Measurements on PbS (Fm-3m) find a band gap of 0.4 eV (bulk). With DFT-PBEsol, we obtain for galena (PbS) [Fm-3m] a calculated electronic band gap of 0.20 eV.

With HSE06@PBE, we obtain for Hg1 Mg2 Se1 Te2 [I-4m2] (under biaxial strain of +3.6% in the (001) plane) a calculated electronic band gap of 1.50 eV.

Experiment gives unstrained Rh (Fm-3m) a band gap of 0 eV (a metal, no gap). Calculations on hcp Rh [P63/mmc] (+0.8% uniaxial strain along [11-20]) with DFT-PBEsol yield a calculated electronic band gap of 0.00 eV.

Calculations on S1 Se5 Zn6 [C2/m] with DFT-PBE yield a calculated electronic band gap of 0.00 eV.

Calculations on LiBiZr2O6 [P4/mmm] with HSE03 yield a calculated electronic band gap of 2.84 eV.

With DFT (LDA), we obtain for a freestanding sheet of Mg1 S2 Sn1 (uniaxial Δa/a0 = +1%, with a the shortest lattice vector) a calculated electronic band gap of 1.43 eV.

Calculations on As3 In4 P1 [Amm2] with r²SCAN+rVV10 yield a calculated electronic band gap of 0.32 eV.

In the lab, HfO2 (P21/c) shows a band gap of 6.0 eV (monoclinic, approximate). With HSE06@PBE, we obtain for monoclinic HfO2 [P21/c] a calculated electronic band gap of 5.89 eV.

With HSEsol, we obtain for Ge1 Si2 [I-4m2] a calculated electronic band gap of 1.07 eV.

With DFT-PBEsol, we obtain for Al4Sb3As [P-43m] a calculated electronic band gap of 0.62 eV.

Calculations on SrFe2HfO6 [P4/mmm] with DFT (LDA) yield a calculated electronic band gap of 0.00 eV.

With optB88-vdW, we obtain for Pt1 S3 Se1 Sn1 [P3m1] a calculated electronic band gap of 0.55 eV.